Task: estimate the DFT-PBEsol result for SmTi2AlN (space group P4/mmm, tetragonal) (external pressure of 4.5 GPa).
Answer: (V − V0)/V0 -3.432 %

Q: What does DFT-HSE06 give for RbAmO2F2 (space group R-3m, rhombohedral) (+0.75% isotropic strain within the (11-20) plane)?
A: The magnetic moment is 0.67 μB per atom.

As measured, MnSn2 (I4/mcm) has a volume of 20.13 Å³/atom (diffraction).
Task: estimate the DFT-PBEsol result for MnSn2 (space group I4/mcm).
Answer: mean atomic volume 18.8 Å3/atom

Task: estimate the DFT-r2SCAN result for Pb2MgSbBi (space group Cmc21, orthorhombic).
Answer: Hill shear modulus 15.11 GPa, Hill-averaged Young's modulus 39.20 GPa, Hill-averaged Poisson ratio 0.297, polycrystalline longitudinal elastic wave velocity vl 2.576 km s⁻¹ and vt (polycrystal) 1.383 km s⁻¹

Task: estimate the DFT-PBEsol result for W2MnPtNi2 (space group P4mm, tetragonal) (remark: not the ground state).
Answer: second-order elastic constant C13 189.2 GPa, second-order elastic constant C33 367.2 GPa, second-order elastic constant C44 126.8 GPa, maximum local spin moment 2.218 μ_B, Hill-averaged Poisson ratio 0.336 and polycrystalline longitudinal elastic wave velocity vl 5.004 km s⁻¹

Q: What does DFT-r2SCAN give for niobium tetrafluoride (NbF4) (space group I4/mmm, tetragonal)?
A: The DOS near EF (about ±0.2 eV) is 0.409 states/eV per atom.

Q: What does DFT-PBEsol give for HfPtGe (space group Pnma, orthorhombic)?
A: The mean atomic volume is 16.5 Å3/atom.

Q: What does DFT-HSE06 give for Ga2Al4P3Sb3 (space group P-4m2, tetragonal) (remark: doubtful: it includes the strain energy of another functional's geometry)?
A: The formation energy from the elements is -0.38 eV/atom.

Q: What does PET-OMAD-S (machine-learned potential) give for VW4Ge3 (space group I4/mcm, tetragonal)?
A: The softest optical mode frequency at q = 0 (negative if unstable) is 79.33 cm-1.

In the lab, unstrained Ga2Se2Te (I41md) shows a volume of 28.26 Å³/atom (diffraction).
Task: estimate the MACE-MPA-0 (machine-learned potential) result for Ga2Se2Te (space group I41md) (-1% biaxial strain in the (100) plane).
Answer: mean atomic volume 29.6 Å3/atom

Task: estimate the HSE03 result for L12 Cu3Ag.
Answer: DOS near EF (about ±0.2 eV) 0.286 states/eV per atom

Q: What does DFT-PBEsol give for barium hexafluoronickelate(IV) (BaNiF6) (space group R-3m, rhombohedral) (+4.5% isotropic strain within the (0001) plane)?
A: The mean atomic volume is 14.4 Å3/atom.

Q: What does DFT-PBEsol give for Ti5Ir (space group C2/m, monoclinic)?
A: The DOS near EF (about ±0.2 eV) is 1.426 states/eV per atom.

Q: What does DFT-r2SCAN give for Zr8Ir5RhFe2 (space group Cm, monoclinic)?
A: The mean atomic volume is 17.8 Å3/atom.

Task: estimate the r²SCAN+rVV10 result for Mo3Co4Sn2 (space group P-3m1) (+1.12% shear strain between [1-100] and [0001]).
Answer: magnetic moment 0.81 μB per atom

Task: estimate the MACE-MPA-0 (machine-learned potential) result for LaZrNi2Ge2 (space group P-3m1, trigonal).
Answer: Hill shear modulus 53.42 GPa, Hill-averaged Young's modulus 136.3 GPa, second-order elastic constant C11 206.6 GPa, second-order elastic constant C12 72.02 GPa, second-order elastic constant C13 57.60 GPa and second-order elastic constant C33 141.9 GPa

Q: What does DFT (LDA) give for FeCo2Ga3 (space group P4/mmm, tetragonal) (+3% isotropic strain within the (001) plane)?
A: The DOS near EF (about ±0.2 eV) is 0.784 states/eV per atom and the maximum local spin moment is 0.001 μ_B.

Task: estimate the DFT (LDA) result for Pb2GeHgTe4 (space group Cmmm).
Answer: formation energy from the elements -0.19 eV/atom

Task: estimate the DFT-HSE06 result for Sc2NiAlO6 (space group R3).
Answer: magnetic moment 0.10 μB per atom

Task: estimate the RPA@r²SCAN result for Se3S (space group C2, monoclinic) (C2 ordered phase, 0% dissimilar pairs).
Answer: relative energy vs. P1 ordering -5.230 meV atom⁻¹

Q: What does SOGGA give for Mo4Co2CuNi (space group Pmm2, orthorhombic)?
A: The DOS near EF (about ±0.4 eV) is 0.853 states/eV per atom.

As measured, unstrained Bi2Se3 (R-3m) has a density of 7.27 g/cm³ (solid at its melting point). As measured, unstrained Bi2Se3 (tetradymite, R-3m) has a = 4.143, c = 28.676 Å (298 K).
Q: What does HSE06+D3 give for rhombohedral bismuth selenide (space group R-3m, rhombohedral) (+3% [1-100] uniaxial strain)?
A: The lattice parameter along the a axis is 4.220 Å, the length of lattice vector c is 29.18 Å, the ρ_calc is 7.387 g cm⁻³, the mean nearest-neighbour distance is 2.887 Å, the min. Bi–1NN distance is 2.840 Å and the maximum distance from Bi to its first-shell neighbors is 3.082 Å.

Task: estimate the rigid-ion Morse (force field) result for θ-Al2O3 (space group C2/m) (+3.6% uniaxial strain along [100]).
Answer: E(ε) − E(0) 5.418 meV atom⁻¹ and uniaxial normal stress (compression negative) 5.674 GPa

Task: estimate the BEEF-vdW result for YGaO3 (space group Pm-3m) (remark: without LO-TO splitting).
Answer: top zone-centre optical mode 714 cm-1